First-principles data

1. ZnTa₂O₆ (space group Pbcn): HSE06 with spin-orbit coupling where it matters, over all directions conduction-band effective mass 1.94 m0
2. MgHgSn₂As₄ (123) (space group I4̄): r²SCAN+rVV10 surface formation energy 0.7 J/m2
3. LuMnSn₂ (001) (space group Pbam): r2SCAN meta-GGA (remark: on (001), O next to Lu, H to Lu and Mn) energy barrier for H₂O dissociation from the molecularly adsorbed state (r²SCAN) 0.34 eV, r2SCAN TS energy for H₂O dissociation relative to the gas-phase molecule and clean surface -0.857 eV
4. alpha-PbO2-type GeO₂: r²SCAN+rVV10 heat of formation -1.9 eV per atom; vs experiment: GeO2 (phase not stated): formation enthalpy = -551 kJ/mol, or -1.9 eV/atom (298 K)
5. K₂MgSiO₄ (space group Pca2₁): a calculation of effective masses (r²SCAN on HSE06's structure, without spin-orbit coupling) vertical energy spacing from the valence band edge to the next band below 0.03 eV
6. ordered GeSe₀.₅S₀.₅ (space group P2₁/m): evGW0 from r²SCAN minimum vertical QP gap in eigenvalue-only self-consistent GW with fixed W (evGW0) 1.77 eV; vs experiment: GeSe0.5S0.5 (alloy, Pnma): smallest direct gap = 1.38 eV (polarised absorption and photoreflectance)
7. Ba₂MnRuO₆ (101̄4) (space group R3̄m): r2SCAN meta-GGA surface formation energy 1.1 J/m2
8. LiBa₈Ag₇Te₈F₈ (101) (space group I4̄m2): r²SCAN+rVV10 surface formation energy 0.6 J/m2
9. HoGeSi (151) (space group Cmcm): r2SCAN meta-GGA surface formation energy 1.0 J/m2
10. Fe₅AlSi₄ (space group P4/mmm): GGA-PBEsol volume 10 A^3/atom
11. Sc2SiAs (space group Cmcm): r2SCAN meta-GGA heat of formation -1.2 eV per atom
12. YNi5Si3 (space group Pnma): r2SCAN meta-GGA ρ 6.73 g/cm^3, signed distance to the hull of all other phases (positive above) -17 meV atom⁻¹, cohesive energy 5.31 eV per atom, density of states at the Fermi level 0.44 per eV per atom
13. Cu₃Te₂ (space group P2₁/m): r2SCAN meta-GGA incompressibility 50 GPa
14. Heusler CeCu₂In: r2SCAN meta-GGA incompressibility 79 GPa; vs experiment: bulk modulus = 97 GPa (295 K, powder X-ray diffraction under pressure)
15. Zr₆ON (space group R32), Bᵢ center: r2SCAN meta-GGA B–host binding energy for a single guest atom 0.63 eV, V(host + one B atom) − V(host) 6.4 Å3, change in total cell magnetisation on addition of one boron atom 0.00 μB
16. NaInS2 (space group R-3m), neutral In vacancy, In-rich: r2SCAN meta-GGA ΔE_f 5.3 eV